DFT results

Calculations on BiAgCs2Cl6 double perovskite with DFT-PBEsol yield a volume of 30 Å³/atom. When it is measured, the volume is 31.43 Å³/atom (293 K, diffraction).
With DFT-PBEsol, we obtain for purple plague (Al2Au) [Fm-3m, no. 225] a volume of 18 Å³/atom. In the lab, Al2Au (Fm-3m) shows a volume of 18.00 Å³/atom (diffraction).